DFT results

## SnBiSbTe4, two-dimensional (2D) nanosheet
GGA-PBEsol results
computed lowest direct bandgap: 0.818 eV

## 1T-hafnium(IV) selenide (space group P-3m1), under uniaxial strain of -1.6% in the [11-20] direction
rSCAN results
computed lowest direct bandgap: 1.491 eV
expt.: unstrained HfSe2 (1T, P-3m1): smallest direct gap = 2.02 eV (reflectivity)

## bismuth trisulfide (space group Pnma), under uniaxial strain of +2% in the [010] direction
HSE results
computed lowest direct bandgap: 1.798 eV
expt.: Bi2S3 (Pnma): smallest direct gap = 1.7 eV (electrodeposited film)

## cubic gallium(III) nitride
HSE06@PBE results
computed lowest direct bandgap: 3.023 eV
expt.: band gap = 3.28 eV (zinc blende, direct)

## Ga2Al5As7 (space group C2), ordered, space group C2, 52% unlike pairs
BLYP results
computed lowest direct bandgap: 1.491 eV

## hexagonal boron nitride, (0001) plane strained biaxially by -2%
rev-vdW-DF2 results
computed lowest direct bandgap: 3.679 eV
expt.: BN (hexagonal (h-BN), P63/mmc): smallest direct gap = 6.4 eV (film, 300 K, photocurrent spectroscopy)

## InAl2P3 (space group Imm2)
GGA-PBEsol results
computed lowest direct bandgap: 1.548 eV

## beta-quartz silicon dioxide, under uniaxial strain of +1% in the [11-20] direction
PBE0@PBE results
computed lowest direct bandgap: 8.499 eV
expt.: unstrained SiO2 (P42/mnm): optical gap = 8.75 eV (single crystal, 290 K, optical absorption threshold)

## Na2LiAlF6 (space group Fm-3m)
GGA-PBE results
computed lowest direct bandgap: 6.572 eV

## In2GaP2As (space group P3m1)
PBE0 results
computed lowest direct bandgap: 1.290 eV

## MgHgIn4S8 (space group F-43m), (110) plane strained biaxially by +3%
GGA-PBEsol results
computed lowest direct bandgap: 0.679 eV

## trigonal Te (space group P3221)
HSEsol results
computed lowest direct bandgap: 0.601 eV
expt.: band gap = 0.34 eV (hexagonal)

## lithium bismuthate (space group R-3)
PBE0@PBE results
computed lowest direct bandgap: 3.245 eV
expt.: LiBiO3 (Pccn): optical gap = 1.7 eV (diffuse reflectance)

## ordered Mg0.75Zn0.25O (space group P4/mmm)
LDA (VWN) results
computed lowest direct bandgap: 3.533 eV

## Pb3ZrTi2O9 (space group Pm)
HSE03 results
computed lowest direct bandgap: 3.240 eV

## TiSi2C3 (space group I-4m2), (001)-plane biaxial strain: +2%, cell clamped out of plane
HSEsol results
computed lowest direct bandgap: 1.684 eV